Simulation summary

formula & space group & case & theory & remark & result & measured \\
\hline
half-Heusler titanium nickel tin & F-43m & temperature: 300, grain: 20 & Boltzmann equation in PBEsol & - & PBEsol-BTE ⟨κ$_{lat}$⟩ at room temperature 17.33 W/m·K; lattice thermal conductivity along the least conductive direction at room temperature (BTE, PBEsol) 17.33 W/m·K; κ$_{L}$,max/κ$_{L}$,min at room temperature from the PBEsol phonon BTE 1.00; average fractional linewidth Γ/ω at room temperature from the phonon BTE with PBEsol force constants 0.61 %; coherence fraction κ$_{C}$/κ$_{L}$ at room temperature (PBEsol, BTE) 0.47 %; average lattice thermal conductivity for a grain size of 20 nm at room temperature (BTE, PBEsol) 4.15 W/m·K & thermal conductivity 9 W/(m K) (half-Heusler, 298 K, approximate value, without excess Ni) \\
rhombohedral BFO & R3c & temperature: 300 & Boltzmann equation in PBEsol & without scattering by spins & PBEsol-BTE ⟨κ$_{lat}$⟩ at room temperature 3.91 W/m·K; lattice thermal conductivity along the least conductive direction at room temperature (BTE, PBEsol) 3.85 W/m·K; κ$_{L}$,max/κ$_{L}$,min at room temperature from the PBEsol phonon BTE 1.03 & thermal conductivity 2.17 W/(m K) (295 K, optothermal Raman thermometry) \\
hexagonal barium monoaluminate & P6$_{3}$ & temperature: 300 & Boltzmann equation in PBEsol & - & PBEsol-BTE ⟨κ$_{lat}$⟩ at room temperature 1.36 W/m·K; lattice thermal conductivity along the least conductive direction at room temperature (BTE, PBEsol) 1.02 W/m·K; κ$_{L}$,max/κ$_{L}$,min at room temperature from the PBEsol phonon BTE 2.01; average fractional linewidth Γ/ω at room temperature from the phonon BTE with PBEsol force constants 5.19 %; coherence fraction κ$_{C}$/κ$_{L}$ at room temperature (PBEsol, BTE) 62.18 % & - \\
TiSbO4 & P-1 & temperature: 300 & Boltzmann equation in PBEsol & - & PBEsol-BTE ⟨κ$_{lat}$⟩ at room temperature 3.12 W/m·K; lattice thermal conductivity along the least conductive direction at room temperature (BTE, PBEsol) 2.64 W/m·K; κ$_{L}$,max/κ$_{L}$,min at room temperature from the PBEsol phonon BTE 1.42; average fractional linewidth Γ/ω at room temperature from the phonon BTE with PBEsol force constants 3.24 %; coherence fraction κ$_{C}$/κ$_{L}$ at room temperature (PBEsol, BTE) 22.81 % & - \\